PbSn [R-3m] was studied in PBE, where its density equals 8.986 g/cm³, its mean distance to the nearest neighbour equals 3.473 Å, its lattice constant a equals 3.473 Å, its lattice constant c equals 17.30 Å and its shortest distance from Pb to another atom equals 3.473 Å.
Mn₂SbPb [P-6m2] ((0001) plane strained biaxially by +2%) was studied in PBEsol, where its density of states within about 0.2 eV of the Fermi level equals 0.574 states/eV per atom, its mean Fermi velocity equals 4.689 10⁵ m/s, its spin polarisation near the Fermi level equals -0.61 % and its largest spin moment on one atom equals 3.233 μB.
IrPt₃Ge₂Si₂ [Pm] ((001) plane strained biaxially by +1%) was studied in PBE, where its density of states within about 0.2 eV of the Fermi level equals 0.282 states/eV per atom, its energy relative to the unstrained cell equals 2.552 meV/atom and its mean in-plane stress, positive in tension equals 2.665 GPa.
Within PBE, β-GaAlO₃ (+5.4% [001]/[010] shear strain) is found to have a mean electron effective mass of 0.32 electron masses.
Within PBE, a sheet of MoSeTe (remark: doubtful) is found to have an electron affinity of 3.47 eV.
A 2D form of NiClI (-1.2% equibiaxial in-plane strain) was studied in LDA+U (remark: doubtful), where its electron affinity equals 4.41 eV.
Within PBE, Zr3Ti4N7 [Immm] (-3% biaxial strain in the (100) plane) is found to have a calculated band gap of 0.00 eV.
Within WC, WTiCN [P-3m1] ((0001) plane strained biaxially by +0.75%) (remark: doubtful: it includes the strain energy of another functional's geometry) is found to have an energy relative to the unstrained cell of 0.096 meV/atom.
Within GW (G0W0@PBE), Cd₂HgF₆ [P-3m1] is found to have a calculated smallest direct gap of 3.999 eV.
ordered Si₀.₅Sn₀.₅ [Cm] was studied in PBEsol, where its formation energy equals 0.12 eV per atom.
Within PW91, SnSi2 [P6/mmm] (at 3 GPa) is found to have a density of states within about 0.2 eV of the Fermi level of 0.511 states/eV per atom and a mean Fermi velocity of 12.18 10⁵ m/s.
Within optB88-vdW, tetragonal barium peroxide [I4/mmm] is found to have a volume of 17.0 Å³ per atom. When it is measured, the volume is 16.52 Å³/atom (diffraction).
4H-silver [P6₃/mmc] (uniaxial [1-100] strain of -0.75%) was studied in EAM (force field), where its lowest optical phonon at the zone centre (negative if imaginary) equals 48.47 cm⁻¹.
Within PBE+D3(BJ), AlBAs2 [P-6m2] is found to have a volume of 21.0 Å³ per atom.
Zn₃Ga₂O₆ [R3m] ((0001) plane strained biaxially by -1%) was studied in MACE-MPA-0 (machine-learned potential), where its energy relative to the unstrained cell equals 2.099 meV/atom and its mean in-plane stress, positive in tension equals -2.948 GPa.
Within GW (G0W0@PBE), TiSi5C6 [P3m1] is found to have a calculated smallest direct gap of 2.142 eV.
Within PBEsol, Ca2ScMnBi4 [P-4m2] is found to have a net magnetic moment of 0.48 μB per atom.
Within PBE, Ag11CuSn4 [Pm] (-2% biaxial strain in the (001) plane) (remark: doubtful: the k-mesh, or the interpolation on it, may be too coarse) is found to have a density of states within about 0.4 eV of the Fermi level of 0.259 states/eV per atom.
Within HSE06@PBE, alpha-magnesium hydride [P4₂/mnm] is found to have a calculated band gap of 4.85 eV.
TaWSSe₃ [Pm] (uniaxial [100] strain of +3%) was studied in r2SCAN+D3(BJ), where its lattice constant a equals 5.974 Å, its lattice constant b equals 3.318 Å, its lattice constant c equals 12.79 Å, its density equals 8.303 g/cm³, its mean distance to the nearest neighbour equals 2.501 Å and its shortest distance from W to its first shell of neighbours equals 2.428 Å.
ordered Sc₀.₅In₀.₅N [R-3m] ((0001) plane strained biaxially by +1.6%) was studied in PBE, where its calculated band gap equals 1.96 eV.
Within PBE, MoWO₅ [Pmma] is found to have a volume of 12.3 Å³ per atom.
inverse spinel Mg2SnO4 [Imma] was studied in LDA, where its calculated smallest direct gap equals 2.676 eV.
Within PBE+D3, ordered GaSe₀.₅S₀.₅ [P6₃mc] is found to have a mean electron effective mass of 0.15 electron masses.